Calculated properties

- ordered Mg0.5Zn0.5O in R-3m, No. 166, uniaxial strain ∥ [0001]: -0.75%: DFT-PBEsol static dielectric constant κ 16
- ordered AlP0.5As0.5 in P3m1, No. 156, uniaxial strain ∥ [0001]: -2.4%: DFT-PBEsol static dielectric constant κ 11
- SnTiO4 in I41md, No. 109, constrained to the GeTiO4 lattice: DFT-PBE static dielectric constant κ 33
- CaCN2 (calcium carbodiimide) in R-3m, No. 166, +1% equibiaxial strain in (0001), other strain components zero: DFT-PBEsol static dielectric constant κ 8
- ordered Sc0.25Al0.75N in Pm-3m, No. 221, pressurized to 12 GPa: DFT-PBE static dielectric constant κ 30 [experimental value: Sc0.25Al0.75N (wurtzite, P63mc): static permittivity = 12.5 (film, along c, impedance spectroscopy)]
- SiO2 (silicon(IV) oxide) in C2/c, No. 15: DFT-PBEsol static dielectric constant κ 4 [experimental value: SiO2 (amorphous): static permittivity = 3.9 (298 K)]
- ordered Zr0.5Hf0.5O2 in R-3m, No. 166, constrained to the ZrTiO4 lattice: DFT-PBEsol static dielectric constant κ 26 [experimental value: Zr0.5Hf0.5O2 (alloy, mixed orthorhombic/tetragonal): static permittivity = 36 (298 K, 10 nm ALD film, oxygen-rich (10 s ozone dose), 1 kHz, zero bias, small-signal capacitance)]
- WMoS2Se2 in P-6m2, No. 187, ε_biax = +0.5% in the (0001) plane: PBE+D3(BJ) (remark: doubtful) static dielectric constant κ 14